Crystal, Space group, System, Theory, Volume [Å³/atom], experiment
ordered Sn0.5Ge0.5Se0.5Te0.5, "P21/m, monoclinic", "ε_[010] = +2%, uniaxial", r²SCAN+rVV10, 28, -
ordered In0.5Ga0.5N, "R-3m, rhombohedral", -, GGA-PBEsol, 11, -
BiGaO2S, P4mm, -, vdW-DF2, 18, -
Zr2Ni2Sn, "Cmmm, orthorhombic", -, HISS, 17, Zr2Ni2Sn (P4/mbm): volume = 17.05 Å³/atom (diffraction)
Ta2NbAu, P4/mmm, -, r²SCAN, 18, -
ordered Sn0.75Ge0.25O2, "R-3, rhombohedral", -, rigid-ion Morse (force field), 11, -
HgPO2I, "P21/m, monoclinic", -, HSE06+D3, 21, -
In2N, R-3m, -, r²SCAN, 17, -
RuZn2Ge, "P63/mmc, hexagonal", -, OFR2, 15, -
CaZnSi, "Cmcm, orthorhombic", -, r²SCAN, 21, -
Zr2PtSi2, P4/mbm, -, mBEEF, 16, -
Ta2Ru, "P-3m1, trigonal", -, HSE, 16, -
Mo4Cr, "P-1, triclinic", -, r²SCAN, 15, -
LaYMn2Co2P4, "C222, orthorhombic", -, r²SCAN, 15, -
MoVP, "P-62m, hexagonal", -, r²SCAN, 13, -
ScTaO4, I41/a, -, r²SCAN, 11, -